Simulation summary

Formula & Symmetry & System & Theory & Remark & Result & experiment \\
\hline
ordered Cd0.4Zn0.6S0.6Te0.4 & Cm & - & r2SCAN & - & heat of formation -0.7 eV atom⁻¹ & - \\
AgIn4AlTe8 & P-42m & - & PBEsol & doubtful & direction-averaged hole mass mh (harmonic mean) 0.189 m₀ & - \\
NiAuSn & I4/mmm & +1.5% [100] uniaxial strain & SevenNet-0 (machine-learned potential) & - & min. optical phonon freq. at Γ (imag. as negative) 37.86 cm-1 & - \\
chalcostibite CuSbS2 & Pnma & +2.4% biaxial strain in the (100) plane & rSCAN & - & calculated bandgap energy 0.7 eV & CuSbS2 (Pnma): optical gap 1.4 eV (taken as an indirect edge, at an unstated temperature, by diffuse reflectance, on a powder) \\
PtZnAg2 & P-6m2 & - & r2SCAN & - & ρλ perpendicular to the c-axis 7.666 10⁻¹⁶ Ω m²; ρ × λ parallel to the c axis 17.59 10⁻¹⁶ Ω m² & - \\
Mg3AuAl3Si2 & P-62m & - & r2SCAN & - & mean atomic volume 18 Å³/atom & - \\
CdZn2Se3 & Imm2 & P = 1 GPa & HSE06 & - & calculated minimum direct energy gap 2.034 eV & - \\
CuZnVO4 & Cmcm & - & r2SCAN & - & average ε∞ 6.145; mean long-wavelength refractive index 2.479 & - \\
KLiO & Cmce & +2.25% shear deformation between [100] and [010] & r2SCAN & - & static dielectric constant κ 9 & - \\
Si3C2 & Cm & -0.8% biaxial strain in the (001) plane & r2SCAN & - & min. optical phonon freq. at Γ (imag. as negative) 166.0 cm-1 & - \\
HgSiF6 & R-3 & - & r2SCAN & - & bulk modulus K 32 GPa & - \\
A15 Mo3Pt & Pm-3n & - & HSE06 & - & heat of formation -0.1 eV atom⁻¹ & - \\